DFT results

famatinite-type Cu3SbSe4
functional: DFT-r2SCAN
formation energy: -0.23 eV per atom
observed: formation enthalpy -178.6 kJ/mol (powder, 298 K, EMF)

ordered Mg0.5Zn0.5O (space group P-4m2)
functional: DFT-r2SCAN
formation energy: -2.23 eV per atom

Li2MgCl2Br2 (space group Cmmm)
functional: DFT (LDA)
remark: doubtful: it includes the strain energy of another functional's geometry
formation energy: -1.92 eV per atom

ordered Cd0.875Hg0.125Se (space group P3m1)
functional: DFT-r2SCAN
formation energy: -0.70 eV per atom

W4Se5STe2 (space group Cm)
functional: SCAN
remark: doubtful: it includes the strain energy of another functional's geometry
formation energy: -0.41 eV per atom

Zn2La2CuAgP4 (space group Cm)
functional: MACE-MPA-0 (machine-learned potential)
formation energy: -0.77 eV per atom

Ag2Hg2P2Se7S (space group P1)
functional: DFT-PBEsol
formation energy: -0.14 eV per atom

CdY3N (space group Pmmm)
functional: optPBE-vdW
formation energy: -0.86 eV per atom